Co (cobalt metal) (Fm-3m) | HISS | density of states within about 0.2 eV of the Fermi energy: 0.426 states/eV per atom | near-E_F spin polarization: -57.99 % | maximum atom-resolved spin moment: 1.945 μ_B [measured: Co (cubic close-packed (fcc), nanocrystalline, Fm-3m): ordered moment 1.8 μB (film, 21.6 nm, for Co, 300 K, SQUID magnetometry)]
C30H16N9 (P-1), at 1 GPa | HSE06+D3(BJ) | magnetization M: 0.0 μ_B/atom
Ge5Si7C4 (Pm) | MACE-MPA-0 (machine-learned potential) | θ_D^el: 465.9 K
Ta4AuC2As (P-6m2), +1.6% biaxial strain in the (0001) plane | DFT (r2SCAN) | calculated energy band gap: 0.0 eV
RhCu5 (Amm2) | DFT-PBEsol | average volume per atom: 12 Å^3/atom
ScSi (Pnma) | r2SCAN-L | calculated energy band gap: 0.0 eV [measured: ScSi (Cmcm): band gap 0 eV (metallic, no gap)]
LaZrNbO6 (P-31c) | SevenNet-l3i5 (machine-learned potential) | Hill-averaged shear modulus G_H: 52.75 GPa | modulus of elasticity (Hill average): 139.0 GPa | elastic tensor component C11: 246.7 GPa | elastic tensor component C12: 125.8 GPa | elastic tensor component C13: 87.28 GPa | elastic tensor component C33: 131.9 GPa
C6F8O4 (P-1), -3% uniaxial strain along [100] | rVV10 (remark: doubtful) | CBM effective mass: 4.35 m0